{"formula": "Pd2Pt5Cu", "sg": "I4/mmm", "xc": "r2SCAN", "volume per atom [Å3/atom]": 14.7}
{"formula": "ScHf6N", "sg": "C2/c", "xc": "r2SCAN", "volume per atom [Å3/atom]": 20.1}
{"formula": "Ta6VFe", "sg": "I4/mmm", "xc": "r2SCAN", "volume per atom [Å3/atom]": 16.6}
{"formula": "Sr2Au3Al", "sg": "Pmm2", "xc": "r2SCAN", "volume per atom [Å3/atom]": 25.6}
{"formula": "Fr2KErCl6", "sg": "Fm-3m", "xc": "r²SCAN+rVV10", "volume per atom [Å3/atom]": 33.8}
{"formula": "WMo2Te4Se2", "sg": "P-6m2", "xc": "r²SCAN+rVV10", "volume per atom [Å3/atom]": 24.7}
{"formula": "Sc2Pd4Au3", "sg": "C2/m", "xc": "r2SCAN", "volume per atom [Å3/atom]": 16.6}
{"formula": "La3Sc2Ag3", "sg": "Immm", "xc": "r2SCAN", "volume per atom [Å3/atom]": 26.9}
{"formula": "SrRh2B2", "sg": "Fddd", "xc": "r2SCAN", "volume per atom [Å3/atom]": 15.1, "measured": "volume = 15.02 Å³/atom (diffraction)"}
{"formula": "La4BiTeSe2", "sg": "P2/m", "xc": "r²SCAN+rVV10", "volume per atom [Å3/atom]": 31.5}
{"formula": "Ca2Ga3Si", "sg": "Pmm2", "xc": "r2SCAN", "volume per atom [Å3/atom]": 22.2}
{"formula": "CdBiSb", "sg": "C2", "xc": "r²SCAN+rVV10", "volume per atom [Å3/atom]": 30.7}
{"formula": "CaRu2Ga2C", "sg": "P4/mmm", "xc": "r2SCAN", "volume per atom [Å3/atom]": 15.5}
{"formula": "Sc2GeSe", "sg": "Pmmn", "xc": "r2SCAN", "volume per atom [Å3/atom]": 20.9}
{"formula": "ScAl2Ge2", "sg": "P-3m1", "xc": "r2SCAN", "volume per atom [Å3/atom]": 19.2}
{"formula": "Cu6Zn5Al", "sg": "Cmmm", "xc": "r2SCAN", "volume per atom [Å3/atom]": 12.5}
{"formula": "Tl2CrUCl8", "sg": "P-1", "xc": "r²SCAN+U+rVV10", "volume per atom [Å3/atom]": 29.0}
{"formula": "AgCrTiSe4", "sg": "Ima2", "xc": "r2SCAN", "volume per atom [Å3/atom]": 22.4}
{"formula": "CsSn3Br7", "sg": "C2/m", "xc": "r²SCAN+rVV10", "volume per atom [Å3/atom]": 32.9}
{"formula": "Sc3CoRh2", "sg": "P-3m1", "xc": "r2SCAN", "volume per atom [Å3/atom]": 16.3}
{"formula": "Gd3GaO", "sg": "Pm-3m", "xc": "r2SCAN", "volume per atom [Å3/atom]": 21.5}
{"formula": "Li2TlHgF8", "sg": "I-4m2", "xc": "r2SCAN", "volume per atom [Å3/atom]": 13.2}
{"formula": "LuCuSn", "sg": "P6_3mc", "xc": "r2SCAN", "volume per atom [Å3/atom]": 20.4}
{"formula": "Sr2(CN2)Br2", "sg": "C2/m", "xc": "r2SCAN", "volume per atom [Å3/atom]": 23.1}